First-principles data

CaMg5P4 (P-3m1) by DD-PBE0 => calculated smallest direct gap 2.763 eV
orthorhombic Au1 Na1 Rb1 Sb1 (Ama2, orthorhombic) by PBE0 => calculated smallest direct gap 1.895 eV
tetragonal ordered Rb2S0.5Se0.5 (P4/mmm, tetragonal), biaxial ε∥ = +0.5%, (001) plane by HSE03+SOC => calculated smallest direct gap 2.497 eV, energy relative to the unstrained cell 0.201 meV/atom, mean in-plane stress, positive in tension 0.154 GPa
β-Cu2HgI4 (I-42m), +1.5% uniaxial strain along [001] by DFT-HSE06 => calculated smallest direct gap 1.918 eV, energy relative to the unstrained cell 0.363 meV/atom, uniaxial stress, positive in tension 0.223 GPa; vs measured: Cu2HgI4 (I-42m): band gap = 1.96 eV (film, optical measurement)